First-principles data

ordered MoS0.5Te1.5 [P3m1], ordered P3m1 structure with 22% unlike-atom pairs
functional: HSE06 hybrid DFT
computed energy gap: 0.64 eV

N1 O2 [P-1], under 3 GPa pressure
functional: HSE06+D3
computed energy gap: 3.98 eV

C1 Ge6 Sn5 [Pm]
functional: HSE12
computed energy gap: 0.00 eV

Fe2 Mn1 Ni1 [P4/mmm], +1.6% (001) biaxial strain
functional: OFR2
remark: doubtful
computed energy gap: 0.00 eV

Ba1 Ge7 P12 [R-3], -1% (0001) biaxial strain
functional: TASK
computed energy gap: 1.63 eV
observed: unstrained Ba1 Ge7 P12 (R-3): band gap = 1.6 eV (powder, diffuse reflectance)

As1 C2 Ge1 Mn4 [P-6m2]
functional: HSE06 hybrid DFT
computed energy gap: 0.00 eV

Al1 As3 Ga4 N2 [R3m]
functional: HSE03
computed energy gap: 0.00 eV

B2 Ga1 Ir2 [I4/mmm]
functional: HSE06 hybrid DFT
computed energy gap: 0.00 eV

Al1 Co2 Pb2 [P-3m1]
functional: HSE06 hybrid DFT
computed energy gap: 0.00 eV

Ca3 F18 Ge1 Sn2 [R32], lattice fixed to that of Sr3Sn2GeF18
functional: GW (G₀W₀@r2SCAN)
computed energy gap: 9.78 eV

S2 Te1 Zr1 [Pm], +3% (001) biaxial strain
functional: HSE12s
computed energy gap: 0.93 eV

Al1 Ga4 In1 N6 [P3], [0001] axis strained by -1.5%, remaining dimensions unchanged
functional: HSE06 hybrid DFT
computed energy gap: 3.11 eV

AgAlGeS4 [I-4], +2% uniaxial strain along [001]
functional: SCAN0
computed energy gap: 4.12 eV

ZrTi5S8 [Cmmm], +3% uniaxial strain along [001], other dimensions held
functional: GFN1-xTB (tight binding)
computed energy gap: 0.00 eV

Cs4RbKP2 [P-6m2]
functional: TPSS
computed energy gap: 0.17 eV

Sn2GeSeTe2 [P3m1]
functional: HSE06 hybrid DFT
computed energy gap: 0.55 eV